First-principles data

SrRh3Tl5 (space group P6/mmm) was studied in r2SCAN meta-GGA (remark: the magnetic order is undecided), where its largest atomic moment equals 0.24 μB, its magnetisation equals 0.04 T, its size of the spin polarisation at Fermi level equals 32 % and its lead of parallel spins over the best other order equals -0.3 meV per magnetic atom. Within DD-r2SCANH with spin-orbit coupling, YAgS2 (space group I41md, tetragonal) is found to have a calculated band gap of 2.21 eV. Nb5Te4 (space group I4/m) (no spin) was studied in r2SCAN meta-GGA, where its volume equals 23.9 Å³/atom. In experiments on Nb5Te4 (I4/m), the volume is 21.63 Å³/atom (diffraction). Within r2SCAN+rVV10, CsCl-type KF is found to have a static dielectric constant of 7.5. As measured, KF (Fm-3m) has a static permittivity of 5.5 (table mostly at 300 K).